DFT (PBEsol) gives a 2D sheet of Bi4SeTe5 (+3.6% uniaxial strain in its plane, at right angles to a shortest lattice vector) an energy relative to the unstrained cell of 6.783 meV/atom and a uniaxial stress, positive in tension of 1.904 N/m.
PET-OMat-S (machine-learned potential) predicts that Hf3Zr2C5 (space group No. 12) (+1.6% uniaxial strain along [001]) has a volume of 12.9 Å³ per atom.
DFT (r2SCAN) predicts that Sc3TiN4 (space group No. 221) (+1% uniaxial strain along [111]) (remark: doubtful) has a density of states within about 0.2 eV of the Fermi level of 0.164 states/eV per atom.
DFT (PBEsol) gives Sr2ZrHfO6 (space group No. 38) (at 6 GPa) a mean electron effective mass of 0.53 electron masses.
hybrid DFT (HSE06) predicts that a 2D sheet of InCr3O4Cl4 (+1.5% biaxial strain in its plane) has a net magnetic moment of 0.75 μB per atom.
DFT (LDA) gives K2TaSbO6 (space group No. 225) a calculated band gap of 2.50 eV.
DFT (PBEsol) predicts that AlBP2 (space group No. 8) has a density of 2.413 g/cm³, a mean distance to the nearest neighbour of 2.005 Å, a lattice constant a of 14.03 Å, a lattice constant b of 3.310 Å, a lattice constant c of 6.117 Å and a β of the conventional cell of 104.9 °.
DFT (LDA) predicts that GaAlN2 (space group No. 166) has a volume of 8.7 Å³ per atom.
vdW-DF-cx gives RuNiGe4 (space group R-3m) (remark: doubtful: it includes the strain energy of another functional's geometry) a formation energy of -0.13 eV per atom.
hybrid DFT (HSE06) gives MnTe (space group No. 194) (at 6 GPa) a calculated band gap of 0.00 eV. Measurements on MnTe (P63/mmc) find a band gap of 1.3 eV (roughly, an indirect gap, at liquid-helium temperature, on a bulk sample).
B3LYP predicts that Ga3PSb2 (space group No. 21) (remark: doubtful: it includes the strain energy of another functional's geometry) has an energy relative to the I-4m2 order of -7.471 meV/atom.
PBE+D3(BJ) predicts that rock-salt LaN (+2% biaxial strain in the (001) plane) has an energy relative to the unstrained cell of 10.93 meV/atom and a mean in-plane stress, positive in tension of 4.434 GPa.